Simulation summary

HSE06 hybrid DFT gives a neutral Sc-on-Ga antisite in Sc2Ga2GeO8 [C2/m] (26-atom cell) a computed largest gap near E_F of 5.013 eV and a computed E_gap (HOMO-LUMO) of 5.013 eV.
HSE06 hybrid DFT gives a titanium-on-lead substitution (TiPb) in alpha-plumbous oxide [P4/nmm] (substituted fraction x = 1/16) a computed largest gap near E_F of 1.743 eV and a computed E_gap (HOMO-LUMO) of 0.289 eV. Experimentally, undoped PbO (P4/nmm) has a band gap of 1.94 eV (300 K, optical absorption).
r2SCAN meta-GGA predicts that a neutral hafnium self-interstitial (Hf_i) in BaHfS3 (barium hafnium sulfide) [Cmcm] (supercell of 30 atoms) has a computed largest gap near E_F of 0.928 eV and a computed E_gap (HOMO-LUMO) of 0.000 eV.
r²SCAN0 predicts that NiMnSe2O8 [P-3m1] (remark: not the ground state) has a computed largest gap near E_F of 5.078 eV, a computed E_gap (HOMO-LUMO) of 5.078 eV and a maximum local spin moment of 4.593 Bohr magnetons.
HLE16 gives a sulfur-on-oxygen substitution (SO) in IrRb2CsO4 [I-4m2] (substituted fraction x = 1/16) a computed largest gap near E_F of 0.302 eV and a computed E_gap (HOMO-LUMO) of 0.302 eV.
DFT-LDA gives a neutral missing oxygen atom (VO) (next to 1 Ge and 3 Zn) in ordered Zn2Sn0.5Ge0.5O4 [C2/m] (supercell of 28 atoms) a computed largest gap near E_F of 0.940 eV and a computed E_gap (HOMO-LUMO) of 0.940 eV.
HSE12s gives PdIrCs2O6 [P-3m1] (remark: not the ground state) a computed largest gap near E_F of 2.182 eV, a computed E_gap (HOMO-LUMO) of 2.182 eV and a maximum local spin moment of 1.454 Bohr magnetons.
PBEsol+D3 predicts that an arsenic-on-zinc substitution (AsZn) (site 2 of 2) in 4H-zinc monosulfide (substituted fraction x = 1/16) has a computed largest gap near E_F of 1.188 eV and a computed E_gap (HOMO-LUMO) of 0.000 eV. Experimentally, undoped ZnS (4H, P63mc) has a band gap of 3.85 eV.
r²SCAN+rVV10 predicts that Sn2HfGeO8 [Cm] has a computed largest gap near E_F of 3.122 eV and a computed E_gap (HOMO-LUMO) of 3.122 eV.
r²SCAN0 predicts that a neutral O vacancy (site 1 of 6) in ZnO [P3m1] (36-atom cell) has a computed largest gap near E_F of 3.089 eV and a computed E_gap (HOMO-LUMO) of 3.089 eV. Experiment gives undoped ZnO (hexagonal) a band gap of 3.3 eV (298 K, direct, approximate).
DD-PBE0 predicts that Ga6Al2P3As5 [Pm] has a computed largest gap near E_F of 1.682 eV and a computed E_gap (HOMO-LUMO) of 1.682 eV.
HSE06 hybrid DFT predicts that neutral sulfur on the tin site (SSn) (site 1 of 2) in SnPbSSe [Cm] (supercell of 36 atoms) has a computed largest gap near E_F of 0.478 eV and a computed E_gap (HOMO-LUMO) of 0.000 eV.